First-principles data

* Zr-Ti-Co-Bi compound ZrTiCo2Bi2 (P-4m2): DFT-PBEsol formation energy from the elements -0.4 eV atom⁻¹
* calcium magnesium disilicate diopside: DFT (LDA) lattice parameter a 9.675 Å, b-axis lattice constant 8.769 Å, lattice parameter c 5.211 Å, density 3.379 g/cm³, mean nearest-neighbour (NN) spacing 1.725 Å, β (conventional cell) 105.7 deg; vs expt.: a = 9.747, b = 8.932, c = 5.249 Å (powder XRD, on the paper's own axes), density 3.28 g/cm³ (clinopyroxene, 298 K)
* Os2P2NCl (Pc), -2.25% uniaxial strain along [010]: HSE06@PBE computed direct band gap 1.121 eV
* SrPbZrSnO6 (I-4): MACE-MPA-0 (machine-learned potential) wavenumber of the lowest-lying optical phonon at the Brillouin zone centre (negative if imaginary) -85.14 cm^-1
* SiFe2Al (Fm-3m): DFT-PBEsol (remark: doubtful) density of electronic states g(E) within roughly 0.4 eV on either side of the Fermi level 0.657 states/eV per atom
* rutile hafnium dioxide: SevenNet-0 (machine-learned potential) VRH shear modulus G 93.65 GPa, Young's modulus E in the Hill approximation 242.1 GPa, C11 245.7 GPa, C12 164.2 GPa, C13 137.5 GPa, C33 408.3 GPa; vs expt.: HfO2 (P21/c): shear modulus 109.2 GPa (powder, sonic resonance at room temperature), Young's modulus 283.6 GPa (powder, sonic resonance at room temperature)
* Fe-Co-Pt compound FeCo2Pt (Cm), +1.5% uniaxial strain along [001], other dimensions held: DFT-PBE net spin moment 1.6 μ_B/atom
* SbVS4 (P3m1), -2% biaxial strain in the (0001) plane: PBE+D3(BJ) relative change in the (0001) interplanar spacing 1.283 %
* CdSn3O4 (cadmium tin oxide) (P4mm): PBE+D3 (remark: doubtful: it includes the strain energy of another functional's geometry) formation energy from the elements -1.0 eV atom⁻¹
* BiSbGa2Te6, freestanding sheet, +1.5% biaxial strain in its plane: DFT (LDA) (remark: doubtful) electron affinity χ 4.7 eV
* ZrSnO4 (C2), +1% biaxial strain in the (001) plane: MACE-MPA-0+D3(BJ) (machine-learned potential) average volume per atom 23 A^3/atom
* MgY2Te4 (magnesium yttrium telluride) (P-6m2), +2% biaxial strain in the (0001) plane, other dimensions held: MACE-MPA-0 (machine-learned potential) (remark: without LO-TO splitting) top zone-centre optical mode 256 cm^-1
* W2Mo2S5Se3 (Pm), +1.2% uniaxial strain along [100]: HSE06@PBE computed direct band gap 1.743 eV
* cubic barium tin oxide (Pm-3m): DFT-PBE average volume per atom 15 A^3/atom; vs expt.: volume 13.87 Å³/atom (diffraction)
* zinc-blende gallium(III) nitride (F-43m): PET-OMat-S (machine-learned potential) VRH shear modulus G 106.0 GPa, Young's modulus E in the Hill approximation 262.1 GPa, C11 252.8 GPa, C12 121.8 GPa, C44 146.5 GPa, polycrystalline Poisson's ratio ν (Hill average) 0.236; vs expt.: C11 285 GPa (4.7 K, picosecond acoustics); GaN (F-43m): Young's modulus 293 GPa (film, Berkovich nanoindentation), C12 149 GPa (film, 515 nm, 295 K, surface Brillouin scattering), C44 157.7 GPa (film, 515 nm, 295 K, surface Brillouin scattering); GaN (P63mc): shear modulus 123 GPa (isotropic average of measured elastic constants), Poisson's ratio 0.183 (298 K)
* ScInAl2N4 (scandium indium aluminum nitride) (P3m1), at 1.5 GPa: DFT-PBE average volume per atom 13 A^3/atom
* Hf3NbN4 (R-3m), -3% biaxial strain in the (0001) plane: WC (remark: doubtful) density of electronic states g(E) within roughly 0.2 eV on either side of the Fermi level 0.356 states/eV per atom
* face-centered cubic gold: DFT-PBEsol C44 37.95 GPa, polycrystalline Poisson's ratio ν (Hill average) 0.430, longitudinal wave speed cL in a polycrystal 3.318 km/s, S-wave velocity of the polycrystalline material 1.161 km/s, Debye temperature from elastic constants 152.1 K; vs expt.: C44 42 GPa (fcc, 298 K), Poisson's ratio 0.42, longitudinal speed of sound 3.37 km/s, transverse speed of sound 1.2 km/s (293 K, hard drawn), Debye temperature 170 K (3-layer polytype, calorimetric, Debye curve fitted where Cm = half of 3R)
* BeZnSTe (Cm), -1.6% biaxial strain in the (001) plane: DFT (r2SCAN) strain-induced change in total energy 4.281 meV per atom, mean in-plane stress σ∥ (positive = tensile) -2.005 GPa
* MgZn5O6 (magnesium zinc oxide) (P3m1), -1% uniaxial strain along [1-100]: DFT (r2SCAN) computed VBM–CBM gap 1.5 eV
* Sc2AuCdGe2 (scandium gold cadmium germanide) (Pmm2): MACE-MPA-0 (machine-learned potential) wavenumber of the lowest-lying optical phonon at the Brillouin zone centre (negative if imaginary) 28.13 cm^-1
* Pb4S3Se (R-3m): optB88-vdW computed direct band gap 0.635 eV
* potassium cobalt trifluoride (P4/mmm), -2% uniaxial strain along [100]: SevenNet-l3i5 (machine-learned potential) strain-induced change in total energy 1.805 meV per atom, applied uniaxial stress (σ > 0 for tension) -2.161 GPa
* Al2PAs (Cm), +1% uniaxial strain along [100], other dimensions held: GFN1-xTB (tight binding) strain-induced change in total energy 0.830 meV per atom, applied uniaxial stress (σ > 0 for tension) 1.232 GPa
* RuAl (P-6m2): SevenNet-l3i5 (machine-learned potential) (remark: without LO-TO splitting) top zone-centre optical mode 369 cm^-1
* In5PAs4 (I-4): r²SCAN+D3(BJ)-ATM hole conductivity effective mass (directional harmonic mean) 0.062 mₑ
* CsCl-type titanium monoaluminide: DFT (r2SCAN) density of electronic states g(E) within roughly 0.2 eV on either side of the Fermi level 0.952 states/eV per atom, average band velocity magnitude at EF 3.159 10⁵ m/s, energy relative to the P3m1 phase -205.6 meV per atom
* AgAlSeS (I212121), -1% biaxial strain in the (001) plane: hybrid DFT (HSE06) computed direct band gap 2.715 eV
* Na2YAuCl6 (Fm-3m): SevenNet-0 (machine-learned potential) (remark: without LO-TO splitting) top zone-centre optical mode 301 cm^-1
* niobium subnitride (P-3m1): DFT-PBE density 8.031 g/cm³, mean nearest-neighbour (NN) spacing 2.171 Å, lattice parameter a 3.137 Å, lattice parameter c 4.848 Å, ⟨dNN⟩ (Nb site, 3-fold coordination) 2.171 Å; vs expt.: Nb2N (hexagonal, P63/mmc): density 8.3 g/cm³
* elemental silicon (C2/m), +0.8% biaxial strain in the (001) plane: DFT-PBEsol strain-induced change in total energy 1.279 meV per atom, mean in-plane stress σ∥ (positive = tensile) 1.229 GPa
* gamma-Ge3N4 (Fd-3m): DFT-PBE (remark: doubtful) hole conductivity effective mass (directional harmonic mean) 0.946 mₑ